Simulation summary

Q: What does SevenNet-0 (machine-learned potential) give for Mn4Si3Ge [R3]?
A: The elastic stiffness c44 is 58.86 GPa and the Poisson's ratio (Voigt–Reuss–Hill average) is 0.327.

Q: What does SevenNet-0 (machine-learned potential) give for a (11-20)-oriented surface of 2H-AlP (d_slab = 11.6 Å)?
A: The specific surface energy is 0.78 J/m^2.

Task: estimate the HSE06@PBE result for I substituting for S in Se3S [P31] (1 in 9).
Answer: calculated largest energy gap near the Fermi level 0.999 eV, calculated electronic gap between occupied and empty levels 0.999 eV, total spin magnetic moment of the cell 1 μB and largest on-site spin moment 0.257 μB

Q: What does GGA-PBE give for a (11-20)-oriented surface of WZ InAs (d_slab = 12.9 Å)?
A: The calculated Eg (direct) is 0.745 eV.
In the lab, InAs (wurtzite, P63mc) shows a band gap of 0.48 eV (nanostructure, 10 K, polarized photocurrent spectroscopy).

Task: estimate the GGA-PBEsol result for Al4Ga2P2Sb3As [P1].
Answer: energy relative to the composition-weighted average of GaAl2PAs2 and GaAl2PSb2 in their Cm forms 5.794 meV/atom

Task: estimate the GGA-PBE result for substitutional B on the C site in tetragonal LaC2 (1 out of 16).
Answer: near-Fermi-level density of states (DOS, window half-width ≈ 0.4 eV) 0.327 states/eV per atom

Task: estimate the r²SCAN+D3(BJ)-ATM+SOC result for Th2Ga [I4/mcm].
Answer: near-Fermi-level density of states (DOS, window half-width ≈ 0.4 eV) 0.966 states/eV per atom

Q: What does HSE06@PBE give for a (110)-oriented surface of α-ZnCl2 (d_slab = 10.3 Å)?
A: The calculated E_gap is 5.11 eV.

Task: estimate the GGA-PBEsol result for a (0001)-oriented surface of hexagonal WSi2 [P6222] (d_slab = 4.4 Å).
Answer: specific surface energy 2.34 J/m^2

Task: estimate the PBE+D3(BJ) result for a sheet of Fe2AsI [P4mm] (2 layers).
Answer: magnetic moment per atom 1.22 Bohr magnetons per atom

Q: What does HSEsol give for a sheet of Sn2S3Se [Pm] (1 layer)?
A: The calculated E_gap is 1.76 eV.

Task: estimate the rev-vdW-DF2 result for SnSb2Se2Te2 [R3m].
Answer: volume per atom 30.0 Å3/atom

Task: estimate the PET-OMat-S (machine-learned potential) result for a neutral Al vacancy (13-fold site) in PtNi3Al4 [P4/mmm] (32-atom cell, from the pure elements).
Answer: defect formation enthalpy ΔHf 1.81 eV

Q: What does revPBE give for the (010) surface of Mo2C [Pbcn] (12.1 Å film) (remark: doubtful: it includes the strain energy of another functional's geometry)?
A: The specific surface energy is 2.94 J/m^2.

Task: estimate the PBEsol+D3 result for a sheet of InTe [P63/mmc] (1 layer).
Answer: electron affinity (EA) 3.70 eV

Q: What does GGA-PBE give for a (110)-oriented surface of PdCoFe2 [P4/mmm] (d_slab = 5.8 Å)?
A: The near-Fermi-level density of states (DOS, window half-width ≈ 0.2 eV) is 0.719 states/eV per atom, the electron spin polarization in an energy window around EF is -56.04 % and the largest on-site spin moment is 2.973 μB.

Q: What does PW91 give for the (110) surface of NiCuAl2 [P4/mmm] (6.2 Å film) (remark: doubtful: it includes the strain energy of another functional's geometry)?
A: The specific surface energy is 1.20 J/m^2.

Task: estimate the r²SCAN result for the (010) surface of HfTiN2 [Pmmn] (8.7 Å film).
Answer: workfunction 2.20 eV

Q: What does r²SCAN give for the neutral Zn self-interstitial in ZnMgO2 [Cm] (36-atom cell, μi = μi(pure element))?
A: The defect formation enthalpy ΔHf is 4.56 eV.

Q: What does r²SCAN give for a neutral Ag vacancy (site 7 of 10) in Ag10Cu2Sn3Sb [Pm] (32-atom cell)?
A: The average outward breathing displacement of the defect's nearest neighbours is -0.079 Å and the greatest distance moved by any host atom is 0.670 Å.

Q: What does r²SCAN give for a (010)-oriented surface of BiMg2 [Amm2] (d_slab = 3.5 Å)?
A: The electron affinity (EA) is 3.81 eV.

Task: estimate the GGA-PBEsol result for In substituting for Sn in PbSnF4 [C2221] (1 in 4).
Answer: largest on-site spin moment 0.139 μB

Task: estimate the PBE+D3(BJ) result for substitutional Sb on the Nb site in NbTaS2Se2 [P-6m2] (1 out of 4).
Answer: near-Fermi-level density of states (DOS, window half-width ≈ 0.4 eV) 0.534 states/eV per atom

Q: What does HSE06@PBE give for Ge2SSe [P21/m]?
A: The calculated E_gap is 1.45 eV.
When Ge2SSe (alloy, Pnma) is measured, the band gap is 1.38 eV (polarised absorption and photoreflectance).